DFT results

1. Zr5Al4 [P63/mcm]: DFT-r2SCAN width of the hyperbolic energy window 0.00 eV, chroma C* 5, L* 77, a* 1, b* value 5, smallest eigenvalue of the plasma frequency tensor 2.19 eV
2. CuTa3O8 [Ibam, #72]: r2SCANh (remark: without LO-TO splitting) ω_max(Γ) 873 1/cm
3. ScZrP2 [P4/mmm], spin-orbit: if heavy: r2SCAN with the coupling to phonons Sommerfeld constant from r2SCAN with any spin-orbit coupling correction included 4.25 mJ/(mol K²)
4. K2NiTe2 [Immm, #71]: an independent-particle absorption spectrum (r2SCAN+rVV10, shifted to HSE06's gap) computed energy of the absorption threshold above the fundamental gap 1.44 eV, Δn(589 nm) 1.116, optical constant n at 589 nm 2.71
5. NiPd3O4 [Pmna, #53], temperature: 300: r2SCAN+U (remark: without scattering by spins) largest eigenvalue of κ_lat (r2SCAN+U, phonon BTE, T = 300 K) 40.85 W/(m·K), average κL at room temperature without isotope scattering (r2SCAN+U, phonon BTE) 38.44 W/(m·K), r2SCAN+U phonon thermal conductivity in the a direction at room temperature from Boltzmann transport theory 40.85 W/(m·K), κ_lat,b (300 K, BTE, r²SCAN+U) 30.76 W/(m·K), r²SCAN+U Boltzmann transport lattice thermal conductivity κ_lat along [001] at room temperature 35.42 W/(m·K)
6. (NO)(AsF6) [P1, #1]: r2SCAN+rVV10 magnetic moment 0.0 Bohr magnetons per atom
7. MnPtO4 [P2/m, #10], temperature: 300: Boltzmann equation in the hybrid HSE06 (remark: without scattering by spins) κl,avg (HSE06, T = 300 K) 42.3 W/(m·K), lowest principal lattice thermal conductivity (LTC) at room temperature from an HSE06 phonon BTE calculation 27.06 W/(m·K), highest-to-lowest directional ratio of lattice thermal conductivity κl at room temperature obtained by solving the BTE with HSE06 2.48
8. Cr3Al2Ge4 [Pmmn, #59]: DFT-r2SCAN atomic volume 16 Å³/atom
9. YCAt [C2/m, #12]: r2SCAN+D4 atomic volume 26 Å³/atom
10. Y2InN(011) surface [Cmcm, #63]: DFT-r2SCAN electron work function 3.2 eV
11. Al3B8 [P6/mmm, #191]: DFT-r2SCAN bulk elastic modulus 184 GPa
12. CsVSe2 [P-1, #2]: DFT-r2SCAN bulk elastic modulus 14 GPa
13. LiBe2AlS4 [Pna2_1, #33]: evGW0 computed band gap Eg 5.9 eV
14. Fe8Al18Si5(10-11) surface [R-3, #148], spin-paired calculation: DFT-r2SCAN (remark: may be polar) surface formation energy 1.5 J m-2
15. RbK3Ta4O12 [P4/mmm, #123]: DFT-r2SCAN magnetic moment 0.0 Bohr magnetons per atom
16. MnPdPt2O6 [Cmmm, #65], temperature: 300, grain: 100: Boltzmann equation in r2SCAN+U (remark: without scattering by spins) orientation-averaged phonon thermal conductivity at room temperature from r²SCAN+U Boltzmann transport calculations 28.29 W/(m·K), lattice thermal conductivity along the least conductive direction at room temperature (BTE, r2SCAN+U) 19.52 W/(m·K), r2SCAN+U Boltzmann-transport phonon thermal conductivity anisotropy factor (highest/lowest direction) at room temperature 1.98, average lattice thermal conductivity at room temperature for a grain size of 100 nm (BTE, r2SCAN+U) 12.41 W/(m·K)
17. Ir3Ge2Te [Pnma]: r2SCAN+rVV10 density 13.98 g/cc, energy of cohesion 5.73 eV per atom, density of states at the Fermi energy 0.17 per eV per atom
18. IrSi4As2 [Cm, #8]: DFT-r2SCAN shear modulus 43 GPa, modulus of elasticity 116 GPa
19. Zr5Si4 [P4_12_12, #92]: DFT-r2SCAN bulk elastic modulus 140 GPa
20. Sc4GeS3 [I4/mmm, #139]: DFT-r2SCAN density 3.90 g/cc, E_compound − E_competing phases -6 meV atom⁻¹, density of states at the Fermi energy 0.37 per eV per atom
21. VSi2 [Fddd, #70]: DFT-r2SCAN shear modulus 146 GPa, modulus of elasticity 346 GPa [measured: VSi2 (P6222): shear modulus 147.9 GPa (single crystal, Hill average of measured single-crystal elastic constants), Young's modulus 342.6 GPa (single crystal, Hill average of measured single-crystal elastic constants)]
22. ZnSb2 [P4_12_12, #92], temperature: 300: Boltzmann equation in r2SCAN+rVV10 average lattice thermal conductivity at room temperature from the Boltzmann transport equation with r2SCAN 6.31 W/(m·K), lattice thermal conductivity along the least conductive direction at room temperature (BTE, r2SCAN) 5.11 W/(m·K), max/min LTC anisotropy at room temperature (DFT-r2SCAN + BTE) 1.35, mean phonon Γ/ω at room temperature (r2SCAN BTE) 0.85 %, coherence fraction κC/(κP + κC) at room temperature from r2SCAN BTE calculations 1.65 %
23. Sm6Bi2O7 [P-4m2, #115]: r2SCAN+rVV10 density 8.04 g/cc, E_compound − E_competing phases 63 meV atom⁻¹, density of states at the Fermi energy 0.08 per eV per atom
24. Zn2Si5O12 [P21]: DFT-HSE06 computed band gap Eg 5.8 eV